According to WC, PtNiPdFe (P4/mmm) has an electronic density of states near the Fermi level (within about 0.2 eV) of 0.886 states/eV per atom, a spin polarisation near the Fermi level of -57.03 % and a largest on-site spin moment of 3.093 Bohr magnetons. According to r2SCAN meta-GGA, SnZr2HfO8 (Pmm2) (remark: doubtful: it includes the strain energy of another functional's geometry) has a formation energy from the elements of -3.21 eV per atom. At the DFT (PBE) level, AlGa3In4N8 (Pm) (+4.5% shear deformation between [001] and [010]) shows an average electron effective mass of 0.07 m_e. At the HSE06@PBE level, 3C-SiC (F-43m) (-1.5% uniaxial strain along [110]) shows a theoretical smallest direct gap of 5.602 eV. In experiments on unstrained SiC (3C, F-43m), the smallest direct gap is 6.0 eV (298 K). At the r2SCAN+D4 level, GaInSeTe (P-6m2) (remark: doubtful: it includes the strain energy of another functional's geometry) shows a formation energy from the elements of -0.54 eV per atom. At the r2SCAN meta-GGA level, WPO5 (Pnma) (remark: doubtful) shows an electronic density of states near the Fermi level (within about 0.4 eV) of 0.361 states/eV per atom. At the r2SCAN meta-GGA level, Sc2O3 (R-3c) (at 4 GPa) shows a lattice constant a of 5.320 angstrom, a c-axis lattice parameter of 14.13 angstrom, a crystallographic density Dx of 3.969 g/cm^3, a mean nearest-neighbor separation of 2.058 angstrom and a shortest Sc nearest-neighbor distance of 2.058 angstrom. When Sc2O3 (cubic, Ia-3) at ambient pressure is measured, the density is 3.864 g/cm³ (298 K). At the DFT (PBE) level, ordered Zr0.5Ti0.5O2 (P-4m2) shows a theoretical smallest direct gap of 2.529 eV. Experimentally, Zr0.5Ti0.5O2 (alloy, Pbcn) has a band gap of 3.65 eV (diffuse reflectance at room temperature).